Computed values

crystal	symmetry	case	functional	volume per atom [Å³ per atom]	measured
In5N2Sb3	Imm2	-0.8% uniaxial strain along [010]	PBEsol	23.0	-
InAl2As3	Cc	-	r2SCAN	24.5	-
UCo4Sn	F-43m	+1.5% uniaxial strain along [111]	PBEsol+SOC	13.5	-
Nb2MnIn	P4/mmm	-1.5% biaxial strain in the (001) plane	MACE-MPA-0 (machine-learned potential)	17.2	-
Rb3SbBr6	Fm-3m	at 1.5 GPa	r2SCAN	39.5	-
Ir21B6Sn2	Fm-3m	-	r2SCAN	13.1	-
SrCuSb	P4/nmm	-	PBEsol	24.7	-
sulfur	P3_121	-	r2SCAN	27.3	S (Fddd): volume 25.52 Å³/atom (diffraction)